Simulation summary

ordered Ge₁.₅Si₁.₅N₄ (space group P6̄, No. 174) | HSE06@PBE | calculated band gap Eg: 4.37 eV
Cu₄Co₄YLaAs₄ (space group Pm, No. 6) | r2SCAN (remark: doubtful: it includes the strain energy of another functional's geometry) | enthalpy of formation: -0.41 eV per atom
ordered PdSe₀.₅Te₀.₅, 2D slab | AM05 | enthalpy of formation: -0.13 eV per atom
Fe₂MnMg₂O₅ (space group P1, No. 1) | r2SCAN | maximum local spin moment: 4.450 μ_B
NbYSe₂Te₂ (space group P6̄m2, No. 187) | vdW-DF-cx | DOS within ~0.2 eV of EF: 0.962 states/eV per atom
PbRuO3Se (space group Amm2) | PBEsol | mean atomic volume: 15.6 A^3/atom
MgGeSn2O6 (space group R3) | LDA | enthalpy of formation: -1.84 eV per atom
TiZrBa₂O₆ (space group Pmm2, No. 25), -0.75% uniaxial strain along [001] | r2SCAN | electron band mass: 1.68 m0
Li7Pb2 (space group Cmmm) | PBE | θD^el: 259.3 K
AlScY₂N₄ (space group R3̄m, No. 166) | r2SCAN | mean atomic volume: 12.2 A^3/atom
WB₄ (tungsten tetraboride) (space group Immm, No. 71) | MACE-MPA-0 (machine-learned potential) | enthalpy of formation: -0.05 eV per atom
TaFeCaSrO₆ (space group F4̄3m, No. 216) | PBEsol | mean atomic volume: 12.2 A^3/atom
zinc-blende indium phosphide, +3% biaxial strain in the (001) plane | GW (G₀W₀@PBE) | calculated band gap Eg: 0.84 eV; vs lab value: unstrained InP (F-43m): band gap = 1.41 eV (direct)
Y2TaNbO8 (space group Immm), at 20 GPa | HSE06@PBE | calculated band gap Eg: 4.56 eV
AlTaO₄ (aluminum tantalate) (space group I4̄m2, No. 119) | PBEsol | mean atomic volume: 11.5 A^3/atom; vs lab value: AlTaO4 (C2/m): volume = 11.73 Å³/atom (diffraction)
ordered PtGe₀.₅Si₀.₅ (space group Pm, No. 6) | LAK (remark: doubtful: it includes the strain energy of another functional's geometry) | enthalpy of formation: -0.50 eV per atom